DFT (PBEsol) run on ordered In0.5Ga0.5P0.5As0.5 (space group #6) finished: volume = 24 Å³/atom
DFT (PBEsol) run on RuGaGe (space group #216) finished: volume = 17 Å³/atom
PET-MAD-S 1.6 (machine-learned potential) run on Cd4Hg2Se2TeS3 (space group C2), at 2 GPa finished: volume = 27 Å³/atom
MS0 run on BAsO4 (space group F-43m) finished: volume = 15 Å³/atom; vs experiment: BAsO4 (P3121): volume 10.25 Å³/atom (diffraction)
r2SCAN+rVV10 run on SrAgIn (space group #44), -1.5% biaxial strain in the (001) plane finished: volume = 27 Å³/atom
DFT (PBEsol) run on MgS (space group #160) finished: volume = 23 Å³/atom; vs experiment: MgS (Fm-3m): volume 17.61 Å³/atom (diffraction)
DFT (PBEsol) run on FeRu3Al8 (space group #71) (remark: doubtful: it relaxed to a cell whose proportions differ from the given one's by over 8%) finished: volume = 13 Å³/atom
DFT-LDA run on ordered BiTe1.5S0.5 (space group #1) finished: volume = 32 Å³/atom
PET-OMat-S (machine-learned potential) run on AuAlS2 (space group C2/c), -1.5% biaxial strain in the (001) plane finished: volume = 19 Å³/atom
DFT (r2SCAN) run on B3AlNSb3 (space group #160) finished: volume = 17 Å³/atom
PET-OMat-S (machine-learned potential) run on Pt2B (space group #194), +2.25% biaxial strain in the (0001) plane finished: volume = 13 Å³/atom
HSE06+D3(BJ) run on HfW2S6 (space group #162) finished: volume = 18 Å³/atom
HSE06+D3 run on Na2TeI6 (space group #162) finished: volume = 41 Å³/atom
hybrid DFT (HSE06) run on CdN6 (space group C2) finished: volume = 16 Å³/atom
DFT (PBEsol) run on VWC (space group #157) finished: volume = 11 Å³/atom
SevenNet-0 (machine-learned potential) run on MgY2SnO6 (space group #148) finished: volume = 13 Å³/atom
r2SCAN+SOC run on IrPtSn4 (space group #123) finished: volume = 22 Å³/atom
PET-OMAD-S (machine-learned potential) run on MgScNO (space group P4/mmm) finished: volume = 10 Å³/atom
DFT (PBEsol) run on Sr2AgGa (space group #38) finished: volume = 30 Å³/atom
DFT (PBEsol) run on ordered RbNa0.5Li0.5S (space group #115) finished: volume = 25 Å³/atom
DFT (r2SCAN) run on ordered Ca0.25Sr0.75S (space group #123) finished: volume = 27 Å³/atom
r2SCAN+D3(BJ)-ATM run on KCd2InTe2Se2 (space group #42) finished: volume = 33 Å³/atom
DFT (r2SCAN) run on HfTi2 (space group #191) finished: volume = 19 Å³/atom
DFT (r2SCAN) run on Na2LiSb (space group #194) finished: volume = 26 Å³/atom
hybrid DFT (HSE06) run on La2AuAg3 (space group Pmm2), at 1 GPa finished: volume = 25 Å³/atom
MACE-MPA-0 (machine-learned potential) run on SrGaN (space group #129), -1% uniaxial strain along [100] finished: volume = 19 Å³/atom
PET-MAD-S 1.6 (machine-learned potential) run on Ba2ZnIn3 (space group Cm) finished: volume = 31 Å³/atom
PET-OMat-S (machine-learned potential) run on BaSrZn4In2Ga2 (space group Amm2) finished: volume = 24 Å³/atom
rev-vdW-DF2 run on Ti2Nb2Ru (space group R-3m) finished: volume = 16 Å³/atom
PET-OMAD-S (machine-learned potential) run on TaAu (space group #59) finished: volume = 17 Å³/atom
BEEF-vdW run on ordered HgGe0.5Si0.5As2 (space group #121) finished: volume = 27 Å³/atom
DFT (PBEsol) run on La4S2TeSeH4 (space group #12) finished: volume = 19 Å³/atom